Computed values

Task: estimate the PET-OMat-S (machine-learned potential) result for ZnMgSSe (#25).
Answer: cell volume per atom 23.4 Å³/atom

Q: What does DFT-LDA give for Ga2In2PSbAsN (#6)?
A: The ΔEf is -0.11 eV per atom.

Task: estimate the r²SCAN0 result for LuBrI2 (#11) (-1.5% biaxial strain in the (010) plane).
Answer: theoretical band gap 4.42 eV

Q: What does SevenNet-l3i5 (machine-learned potential) give for Sr2Zn (I4/mmm)?
A: The elastic tensor component C44 is 9.94 GPa, the Poisson's ratio (Voigt–Reuss–Hill average) is 0.254, the polycrystalline longitudinal sound velocity is 3.276 km/s, the polycrystalline shear wave velocity is 1.881 km/s and the elastic Debye temperature θD is 183.1 K.

Task: estimate the r²SCAN result for Sc3Zn2Cd (P4/mmm) (on the lattice of Sc3Zn2In).
Answer: average nearest-neighbor distance 2.920 Å and ⟨dNN⟩ (Cd site, 14-fold coordination) 3.234 Å

Task: estimate the GGA-PBEsol result for Au4In7Sb (P-43m).
Answer: lowest optical phonon frequency at Γ (imaginary shown as negative) 50.40 cm-1

Task: estimate the MN15-L result for Mg2HgBeSe4 (#160).
Answer: conduction-band effective mass 0.18 m_0

Q: What does r²SCAN give for Ba4SbP (#123)?
A: The basal-plane ρe-ph at 300 K is 76.97 μΩ cm, the c-axis ρe-ph at 300 K is 66.96 μΩ cm, the electron-phonon interaction constant lambda is 0.284 and the electron mean free path (EMFP) at 300 K is 5.901 nm.

Q: What does r²SCAN give for AuCaSb (#186) (-2.4% uniaxial strain along [1-100])?
A: The lattice constant a is 4.581 Å, the unit-cell parameter c is 8.107 Å, the crystallographic density Dx is 7.949 g/cm^3, the average nearest-neighbor distance is 2.847 Å, the min. Au–1NN distance is 2.700 Å and the average strain perpendicular to the loading direction is 0.943 %.

Task: estimate the B3PW91 result for Mg3Hg3S4Se2 (P3m1) (on the lattice of Cd3Hg3S4Se2).
Answer: theoretical band gap 1.14 eV

Task: estimate the rigid-ion Morse (force field) result for Ni2SiO4 (Fd-3m) (+3% biaxial strain in the (111) plane).
Answer: cell volume per atom 9.8 Å³/atom
Measurements on unstrained Ni2SiO4 (Fd-3m) find a volume of 9.30 Å³/atom (293 K, diffraction).

Q: What does GGA-PBEsol give for Hf4Te3Se (C2)?
A: The polycrystalline shear wave velocity is 2.276 km/s and the elastic Debye temperature θD is 270.5 K.